First-principles data

compound	space group	system	method	remark	result	observed
(101) Ti$_{2}$Cr surface	I4/mmm	8.7 Å film	LDA	-	DOS near E$_{F}$ (about ±0.2 eV) 1.707 states/eV per atom	-
URuB$_{4}$	Cmmm	neutral uranium-site vacancy (VU), 24-atom cell, from the pure elements	MACE-MPA-0 (machine-learned potential)	-	E$_{form}$ 4.5 eV	-
β-CuCNS	R3m	-	HSE06	-	mean atomic volume 18 A^3/atom	CuCNS (Pbca): volume = 16.53 Å³/atom (diffraction)
CuBC4N4	P-43m	As substituting for B, 1 in 4	B1WC	-	calculated widest DOS gap near the Fermi level E$_{F}$ 3.861 eV; calculated occupied-unoccupied gap 3.861 eV	-
(010) CaPb$_{2}$Te$_{3}$ surface	Immm	12.8 Å film	HSE06	-	CBM depth below vacuum 2.9 eV	-
Cu$_{4}$In$_{3}$Sn	Pmm2	neutral tin-site vacancy (VSn), 32-atom cell	LDA	-	DOS near E$_{F}$ (about ±0.4 eV) 0.325 states/eV per atom	-
Co16Ga15Ni	Fm-3m	-	r2SCAN	-	lattice constant a 11.35 Å	-
Lu2Ge2O7	C2/m	neutral Ge vacancy, 33-atom cell	BLYP	-	net spin magnetic moment per cell 4 μ_B; maximum spin magnetic moment on a single atom 0.881 μ_B	-
CdHgTe2	P3m1	-	r2SCAN+rVV10	doubtful: it includes the strain energy of another functional's geometry	ΔH$_{f}$ -0.3 eV atom⁻¹	-
(110) Fe$_{3}$Co$_{2}$Pd surface	P4/mmm	7.7 Å film	HSE06	-	net spin moment 2.3 μB per atom	-
MgAgAs-type TiPtGe	-	tantalum replacing titanium (TaTi), 1 in 8	r2SCAN	-	lattice constant a 5.961 Å; doped-site bond distance d$_{avg}$, averaged over the 4 nearest neighbours 2.576 Å; volumetric strain based on volume per atom 0.682 %	-
MgPd2Cu	Fm-3m	(110) surface, 8.6 Å film	r2SCAN	-	DOS near E$_{F}$ (about ±0.2 eV) 0.236 states/eV per atom	-
CaNbIr$_{2}$Al	I$\bar{4}$m2	tin replacing aluminum (SnAl), 1 in 5	r2SCAN	-	lattice constant a 4.196 Å; c-axis lattice parameter 11.12 Å; doped-site bond distance d$_{avg}$, averaged over the 4 nearest neighbours 2.668 Å; volumetric strain based on volume per atom 1.457 %	-
Ta$_{4}$AlGe	P4/mcc	-	LDA	-	DOS near E$_{F}$ (about ±0.4 eV) 0.622 states/eV per atom	-
Na$_{2}$HSI	P$\bar{1}$	-	DD-RSH-CAM	-	calculated widest DOS gap near the Fermi level E$_{F}$ 5.845 eV; calculated occupied-unoccupied gap 5.845 eV	-
Mn$_{4}$Al$_{3}$Ga$_{9}$	P2/m	-	r2SCAN	-	DOS near E$_{F}$ (about ±0.4 eV) 0.192 states/eV per atom; spin polarization around the Fermi energy 17.28 %; maximum spin magnetic moment on a single atom 1.177 μ_B	-
rock salt CdO	-	arsenic replacing oxygen (AsO), 3.7% As	mBEEF	-	DOS near E$_{F}$ (about ±0.4 eV) 0.125 states/eV per atom	-
NaHS	R3m	phosphorus replacing sulfur (PS), 1 in 12	r2SCAN	-	lattice constant a 4.435 Å; c-axis lattice parameter 9.033 Å; average nearest-neighbor distance at the doped site 1.428 Å; volumetric strain based on volume per atom 0.872 %	-
hexagonal WSi$_{2}$	-	thallium replacing silicon (TlSi), 1 in 18	r2SCAN	-	substitution energy 3.6 eV	-
NiS$_{2}$	-	(100)-oriented slab, about 9 Å thick, with Se for the outermost S	HISS	-	work function 5.2 eV	-
(010) MgCd$_{2}$Se$_{3}$ surface	Imm2	12.8 Å film	HSE06	-	CBM depth below vacuum 4.1 eV	-
V$_{5}$B$_{2}$P	I4/mcm	neutral phosphorus antisite on the vanadium site (P$_{\mathrm{V}}$) (14-fold site), 32-atom cell, from the pure elements	r2SCAN	-	E$_{form}$ 3.1 eV	-
SrMgPdSi2	I-4m2	-	SevenNet-0 (machine-learned potential)	-	lowest zone-center optical phonon frequency (negative if imaginary) 71.24 cm-1	-
La$_{3}$Co$_{2}$Ni$_{4}$	C2/m	yttrium replacing lanthanum (YLa) (site 2 of 2), 1 in 9	LDA	doubtful: it includes the strain energy of another functional's geometry	substitution energy -0.4 eV	-
(010) Mg$_{2}$CdZnS$_{4}$ surface	Cm	8.0 Å film	PBEsol	-	surface energy per unit area 0.5 J/m²	-
CoNiW2P4	P-3m1	-	HSE06	-	DOS near E$_{F}$ (about ±0.2 eV) 0.242 states/eV per atom	-
D03 WTa$_{3}$	-	-	PET-OMat-S (machine-learned potential)	-	mean atomic volume 18 A^3/atom	-
AlB2-type MgB$_{2}$	-	rhenium replacing magnesium (ReMg), 1 in 24	AM05	doubtful: it includes the strain energy of another functional's geometry	substitution energy -0.8 eV	-
CuAl$_{2}$O$_{4}$	I4$_{1}$/amd	sodium replacing aluminum (NaAl), 1 in 8	LDA+U	-	DOS near E$_{F}$ (about ±0.4 eV) 0.390 states/eV per atom; spin polarization around the Fermi energy -30.23 %; net spin magnetic moment per cell 5.854 μ_B; maximum spin magnetic moment on a single atom 0.757 μ_B	-
Si6C5Ge	C222	neutral Si-on-Ge antisite, 48-atom cell, from the pure elements	HSE06	doubtful: the cell isn't fully relaxed	E$_{form}$ -0.4 eV	-
(0001) Rh$_{2}$Ni$_{3}$ surface	R$\bar{3}$m	10.3 Å film	r2SCAN	-	mean nearest-neighbour (NN) spacing 2.567 Å; extent of the slab's atomic coordinates along the surface normal 8.361 Å; shortest interatomic distance d$_{min}$ 2.562 Å	-
HgP$_{2}$	Pna2$_{1}$	-	PBEsol	-	calculated bandgap 1.2 eV	-